First-principles data

With GGA-PBE, we obtain for MnS2 (manganese disulfide) (Pnnm, orthorhombic) ((001) biaxial strain, ε = +3%) a calculated VBM–CBM gap of 0.00 eV. Experiment gives unstrained MnS2 (Pa-3) a band gap of 2.0 eV (approximate value quoted from Zhou et al.). With LDA, we obtain for ordered SnS1.25Se0.75 (Cm, monoclinic) a calculated VBM–CBM gap of 0.35 eV. In experiments on SnS1.25Se0.75 (alloy, P-3m1), the optical gap is 1.71 eV (300 K, piezoreflectance). With GGA-PBEsol, we obtain for Al2 N3 Y1 (Immm, orthorhombic) (remark: without LO-TO splitting) an ω_max(Γ) of 652 cm^-1. Calculations on wurtzite zinc selenide with MS2 yield a volume of 22.6 Å^3/atom. As measured, it has a volume of 22.39 Å³/atom (diffraction).